Calculated properties

## K3W4O12 [Im-3m], -2% axial strain in the [001] direction
PBEsol results
calculated energy band gap: 0.00 eV

## ordered Sc0.4In0.4Al0.2N [R3m]
PBEsol results
calculated energy band gap: 0.96 eV

## silver bromide [Fm-3m], at the lattice parameters of AgCl
HSE06 results
calculated energy band gap: 2.05 eV
experiment: unstrained AgBr (rock-salt, Fm-3m): band gap 2.7 eV

## zinc-blende aluminum phosphide [F-43m], [110], [001] shear strain component = +1.5%
PBE0 results
calculated energy band gap: 3.02 eV
experiment: unstrained AlP (zincblende, F-43m): band gap 2.41 eV (298 K, indirect)

## ordered Ga0.75Al0.25N [Cm], ε_biax = +3% in the (001) plane, all other strains zero
PBE0@PBE results
calculated energy band gap: 3.40 eV
experiment: Ga0.75Al0.25N (alloy): optical gap 4.2 eV (film, nanostructure, 10 K, approximate absorption edge, waveguide layer in GaN quantum dot heterostructure, photoluminescence excitation)

## ordered Mg0.5Zn0.5Se [R-3m]
PBE results
calculated energy band gap: 0.31 eV

## YSc2N3 [P-3m1]
B3LYP results
remark: doubtful: the step to a band edge, which was taken from another method's bands, may not hold here
calculated energy band gap: 1.37 eV

## ordered Ge0.25Si0.75C [Cm], (001) plane strained biaxially by +2%
PBEsol results
calculated energy band gap: 0.00 eV

## ordered In0.5Al1.5O3 [Cm]
BLYP results
calculated energy band gap: 3.43 eV

## PdAg4Cd2Au [R-3m]
BLYP results
calculated energy band gap: 0.00 eV

## ordered Sn0.5Si1.5GeC [Pmm2], (001) plane strained biaxially by +2%
PBEsol results
calculated energy band gap: 0.00 eV

## W3Ta4 [R3m]
r²SCAN+rVV10 results
calculated energy band gap: 0.00 eV

## Sc2AlN3 [Immm]
HSE06 results
calculated energy band gap: 1.57 eV

## Bi2TiCrO8 [I-4]
PBE results
remark: doubtful
calculated energy band gap: 0.93 eV

## silicon carbide [P63/mmc]
r2SCAN results
calculated energy band gap: 0.00 eV
experiment: SiC (6H, P63mc): band gap 2.9 eV (300 K, indirect)

## TiNbRu2 [Pmma], +2% biaxial strain in the (001) plane
PBE results
calculated energy band gap: 0.00 eV

## Zr2TiSiO8 [I-4m2]
PBE results
calculated energy band gap: 3.50 eV

## WMoS4 [P-6m2], +4.5% biaxial strain in the (0001) plane, other dimensions held
HSE06 results
calculated energy band gap: 0.60 eV
experiment: unstrained WMoS4 (alloy, P63/mmc): band gap 1.4 eV (photoluminescence at ambient conditions)

## SrAl3Ga [Cccm]
PBE results
calculated energy band gap: 0.00 eV

## manganese metasilicate [R-3]
r2SCAN results
calculated energy band gap: 3.59 eV

## Ga2AlPAs2 [P3m1], +2.4% uniaxial strain along [0001], other dimensions held
PBE0@PBE results
calculated energy band gap: 2.03 eV

## ordered Ge0.5Si0.5O2 [Cmmm], +1.5% axial strain in the [100] direction
PBEsol results
calculated energy band gap: 2.59 eV

## Sc2InN3 [Immm], [100], [010] shear strain component = +6.75%
HSE06 results
calculated energy band gap: 2.09 eV

## KAlGeO4 [P31c]
PBEsol+D3 results
calculated energy band gap: 3.87 eV